Formula; Space group; System; experiment; Method; Remark; Result
CdLiP; F-43m; at the lattice parameters of LiZnP; unstrained CdLiP (half-Heusler, F-43m): band gap = 1.3 eV; rSCAN; -; theoretical min. direct gap 1.909 eV
ClK; -; -; a = 6.28 Å (298 K, x-ray diffraction), density = 1.99 g/cm³ (300 K); PBEsol; -; "a-axis lattice constant 6.247 Å; mass density 2.031 g/cc; mean NN distance 3.124 Å; shortest bond length from K to its first coordination sphere 3.124 Å; first-shell K bond distance (max.) 3.124 Å"
Ruddlesden-Popper O4Sr2Ti; -; -2% isotropic strain within the (001) plane; unstrained O4Sr2Ti (I4/mmm): band gap = 3.52 eV (powder, 295 K, diffuse reflectance); HSE06; -; theoretical band gap 3.6 eV
wurtzite CdTe; P63mc; -; CdTe (F-43m): volume = 34.01 Å³/atom (diffraction); PBEsol; -; mean atomic volume 34 Å³/atom
Be; P63/mmc; -; bulk modulus = 115 GPa (hcp); PET-OMAD-S (machine-learned potential); -; bulk elastic modulus 120 GPa
KLiS; P4/nmm; -; -; PBEsol; -; "frequency of the lowest Γ-point optical mode (negative values denote imaginary frequencies) 110.8 1/cm; Tr(κL)/3 at room temperature 3.222 W/mK; 300 K lattice thermal conductivity (LTC) transverse to the c axis 3.726 W/mK; lattice thermal conductivity parallel to c (300 K) 2.214 W/mK; Tr(κL)/3 at room temperature with zero isotopic mass variance 3.271 W/mK"
zinc blende GeSn; -; -0.8% isotropic strain within the (001) plane; -; PBEsol; -; mean atomic volume 28 Å³/atom
OZn; -; pressure: 8 GPa; "OZn (P63mc) at ambient pressure: electron mobility = 167 cm²/(V s) (along c); OZn (hexagonal, P63mc): electron mobility = 150 cm²/(V s) (single crystal, 9.3e+16 carriers per cm³, in the basal plane, Hall mobility, hydrothermal, n-type); OZn (wurtzite, P63mc) at ambient pressure: electron mobility = 200 cm²/(V s) (bulk)"; PBEsol on HSE06 bands with spin–orbit coupling; -; "isotropic average of the electron mobility at room temperature 256.5 cm² V⁻¹ s⁻¹; μe in the basal plane at room temperature 279.8 cm² V⁻¹ s⁻¹; 300 K electron mobility along the crystallographic c-axis 210.0 cm² V⁻¹ s⁻¹"
InAuPdSn; P3m1; -; -; PBEsol; -; formation enthalpy -0.4 eV/atom
diamond (C); -; -; smallest direct gap = 7.4 eV (diamond, single crystal, 300 K, type IIa, optical); PBE0@PBE; -; theoretical min. direct gap 7.635 eV
ceria (CeO2); Fm-3m; at 10 GPa; CeO2 (Fm-3m) at ambient pressure: volume = 13.20 Å³/atom (diffraction); LDA; -; mean atomic volume 12 Å³/atom
D022 VAl3; I4/mmm; at 3 GPa; VAl3 (tetragonal, I4/mmm) at ambient pressure: a = 3.78, c = 8.322 Å; r2SCAN; -; "a-axis lattice constant 3.717 Å; lattice constant c 8.180 Å; mass density 3.875 g/cc; mean NN distance 2.629 Å; shortest bond length from Al to its first coordination sphere 2.629 Å; first-shell Al bond distance (max.) 2.763 Å"
GaN2Sc; P3m1; -; -; PET-OMat-S (machine-learned potential); -; "Tr(κL)/3 at room temperature 45.95 W/mK; 300 K lattice thermal conductivity (LTC) transverse to the c axis 54.48 W/mK; lattice thermal conductivity parallel to c (300 K) 28.90 W/mK; Tr(κL)/3 at room temperature with zero isotopic mass variance 47.60 W/mK"
Al3As2P; I-4m2; -; -; PBE; -; theoretical band gap 1.5 eV
Heusler LiNi2Sn; -; -; -; SCAN; -; theoretical band gap 0.0 eV
N2SiZn; P3m1; pressure: 1.5 GPa; -; PBEsol; without LO-TO splitting; highest Γ-point phonon frequency 1007 1/cm